Computed values

cubic Li3Sb [Fm-3m], +0.5% uniaxial strain along [111] by vdW-DF-cx -> volume 17.9 Å³ per atom; vs lab value: unstrained Li3Sb (Fm-3m): volume = 17.64 Å³/atom (diffraction)